Computed values

- intermetallic AuCu₂ (space group I4/mmm): EAM (force field) volume 13.4 Å³/atom
- zirconium titanium nitride ZrTi₆N₇ (space group C2/m), biaxially strained by -0.8% in the (001) plane: PET-OMAD-S (machine-learned potential) volume 9.6 Å³/atom
- MoSTe (space group Pm): rev-vdW-DF2 volume 21.8 Å³/atom
- yttrium trichloride (space group P6₃/m): GGA-PBEsol volume 23.0 Å³/atom; vs lab value: YCl3 (C2/m): volume 31.05 Å³/atom (diffraction)
- V₃Li₃S₅Se (space group Cm): PET-OMAD-S (machine-learned potential) volume 14.6 Å³/atom
- intermetallic VW (space group Cmmm), biaxially strained by -1% in the (001) plane: GGA-PBEsol volume 14.3 Å³/atom
- chalcopyrite lithium selenoindate: PBE+D3(BJ) volume 25.7 Å³/atom
- L12 FePd₃, biaxially strained by -2.4% in the (001) plane: MEAM (force field) volume 14.0 Å³/atom